## Cu1 Lu1 O2 [R-3m, rhombohedral], -2.4% uniaxial strain along [1-100]
HSE12s results
calculated energy gap: 4.00 eV

## O6 Pb2 Sn1 Zr1 [Pm, monoclinic], +1.5% biaxial strain in the (001) plane
HSE06@PBE results
remark: doubtful: the k-points may have missed a band edge, or a crossing of bands
calculated energy gap: 3.63 eV

## cubic dimagnesium germanide, +2% uniaxial strain along [001], other dimensions held
hybrid DFT (HSE06) results
calculated energy gap: 0.48 eV
experimental value: unstrained Mg2Ge (antifluorite, Fm-3m): band gap = 0.54 eV (298 K)

## LaRuIrAsP [C222]
MS-PBEl results
calculated energy gap: 0.00 eV

## Fe4 W1 [I4/m, tetragonal]
rev-vdW-DF2 results
remark: doubtful
calculated energy gap: 0.00 eV

## Al1 In2 Se3 [P1, triclinic], +1.2% uniaxial strain along [010]
GW (G0W0@r2SCAN) results
calculated energy gap: 2.03 eV

## Ca2 Cd1 Te3 [Immm, orthorhombic]
hybrid DFT (HSE06) results
calculated energy gap: 1.74 eV

## zircon-type scandium orthovanadate, -3.6% uniaxial strain along [001]
hybrid DFT (HSE06) results
calculated energy gap: 4.38 eV
experimental value: unstrained ScVO4 (I41/amd): optical gap = 3.49 eV (77 K, lowest band of the luminescence excitation spectrum)

## O8 Pb1 Sr1 Zr3 [Cm, monoclinic]
DD-r2SCANH results
calculated energy gap: 5.80 eV

## C7H7BrN2S [P-1], at 1 GPa
DFT (r2SCAN) results
calculated energy gap: 3.50 eV

## silver(I) tricyanomethanide [Ima2, orthorhombic], +1.6% biaxial strain in the (010) plane, other dimensions held
HSE06+D3(BJ) results
calculated energy gap: 4.78 eV

## Hf1 Mo1 N6 Zr4 [Pm, monoclinic], +2.4% uniaxial strain along [001]
hybrid DFT (HSE06) results
calculated energy gap: 0.00 eV